Calculations on ScLiO2 [P63/mmc] with r²SCAN yield an energy of formation of -3.11 eV/atom. Calculations on MnRuGe [P63/mmc] with RPA@PBEsol (remark: doubtful: it includes the strain energy of another functional's geometry) yield an energy of formation of -0.17 eV/atom. With r2SCAN+rVV10, we obtain for Al2CuGeO5 [P3m1] an energy of formation of -1.97 eV/atom. With GGA-PBEsol, we obtain for TiHfCN [R3m] an energy of formation of -1.43 eV/atom. With HSE, we obtain for La4Zn4Al3In [Pm] an energy of formation of -0.52 eV/atom. With rVV10, we obtain for V2Pt2S6TeSe [P1] an energy of formation of -0.59 eV/atom. With r²SCAN, we obtain for Co8Fe4AlSi3 [Pm-3m] an energy of formation of -0.45 eV/atom. With GGA-PBEsol, we obtain for Ca3Ir2O6 [R-3c] an energy of formation of -1.88 eV/atom. Calculations on C2H6P10S2 [P-1] with r2SCAN+D3(BJ) (remark: doubtful: it includes the strain energy of another functional's geometry) yield an energy of formation of 0.15 eV/atom. In the lab, CoSi2 (Fm-3m) shows a formation enthalpy of -24.6 kcal/mol (298 K). With RPA@r2SCAN, we obtain for CoSi2 [C2/m] an energy of formation of -0.19 eV/atom. With RPA@PBEsol, we obtain for MgMn2C [R3m] (remark: doubtful: it includes the strain energy of another functional's geometry) an energy of formation of 0.01 eV/atom. Experimentally, TaC (Fm-3m) has a formation enthalpy of -144.1 kJ/mol, or -0.7467 eV/atom (compiled thermochemical value). Calculations on rock-salt TaC [Fm-3m] with PET-MAD-S 1.6 (machine-learned potential) yield an energy of formation of -0.73 eV/atom.